Calculated properties

With GW (G0W0 from PBEsol), we obtain for Ga3AlP4 (P3m1) (+2% uniaxial strain along [0001], other dimensions held) a computed band gap of 2.00 eV. With HSE06@PBE, we obtain for Cs2PbSe3 (C2/m) (at 1.5 GPa) a computed band gap of 0.90 eV. With revPBE, we obtain for C2LaZn3 (No. 191) a computed band gap of 0.00 eV. With DFT-PBEsol, we obtain for CoPt2Si6 (Immm) (at 2.5 GPa) a computed band gap of 0.00 eV. Calculations on ordered AlP0.25As0.5Sb0.25 (No. 25) with LDA (VWN) yield a computed band gap of 0.62 eV. Calculations on Hf2Zr4CP5 (P3m1) with DFT-PBEsol yield a computed band gap of 0.00 eV. With r2SCAN+D4, we obtain for GaAlNAs (P3m1) a computed band gap of 0.00 eV. With PBE+D3(BJ), we obtain for Pt3Se8V (No. 164) (-1% [1-100] uniaxial strain) a computed band gap of 0.00 eV. Calculations on ClHK6S2 (No. 5) with DFT-PBEsol yield a computed band gap of 2.24 eV. Calculations on a free-standing 2D crystal of Ga6SSe2Te3 with DFT-PBE yield a computed band gap of 1.11 eV. Calculations on zinc-blende ZnSe (F-43m) (+2% biaxial strain in the (111) plane) with PBE+D3(BJ) yield a computed band gap of 1.10 eV. Experiment gives unstrained ZnSe (F-43m) a band gap of 2.8 eV (0 K). With GW (G0W0 from PBE), we obtain for Sc2InAlO6 (R3) a computed band gap of 5.42 eV. With PBE+D3(BJ)+SOC, we obtain for Janus SSeSn (No. 156) a computed band gap of 0.69 eV. Experimentally, SSeSn (alloy, P-3m1) has a band gap of 1.59 eV (nanostructure, diffuse reflectance). Calculations on Ge5Si3 (R3m) (+2.25% uniaxial strain along [0001]) with B3PW91 yield a computed band gap of 1.38 eV. With DFT-PBE, we obtain for C6Cs2LiMnN6 (No. 225) (-3% [110] uniaxial strain) a computed band gap of 0.00 eV. Calculations on scandium orthoaluminate (ScAlO3) (No. 167) with DFT-PBE yield a computed band gap of 3.91 eV.